TiN by PBEsol => formation energy per atom -2.01 eV atom⁻¹ [experimental value: formation enthalpy -338.1 kJ/mol, or -1.752 eV/atom (298 K)]
orthorhombic Mo2TiSi6 (space group No. 21) by LDA => formation energy per atom -0.60 eV atom⁻¹